Simulation summary

compound; symmetry; system; theory; remark; result; experimental value
RuCoPdNiSi8; Cm; -; PBE; -; E_form -0.31 eV/atom; -
orthorhombic CoNiSi2 (010); Pmn21; thickness t = 15.6 Å; LDA; -; γ_surf 3.23 J/m2; -
CaBi2; Cmcm; (001) surface, 11.3 Å film; r²SCAN; -; γ_surf 0.57 J/m2; -
trigonal ZnCd2Se2Te (11-20); P3m1; thickness t = 8.8 Å; r²SCAN; -; γ_surf 0.34 J/m2; -
rhombohedral CoCO3; R-3c; -; r²SCAN; not the ground state; "a-axis lattice constant 4.658 Å; lattice parameter c 14.76 Å"; a = 4.662, c = 14.963 Å (diffraction)
L10 MnGa; P4/mmm; (110) surface, 9.4 Å film; PBE; -; electron work function 4.39 eV; -
orthorhombic ordered Hf0.5Zr0.5C (010); Pmmn; thickness t = 7.0 Å; PBEsol; -; density of states within about 0.2 eV of the Fermi energy 0.173 states/eV per atom; -
scheelite-type BaWO4; -; -; optB88-vdW; -; calculated bandgap 4.58 eV; -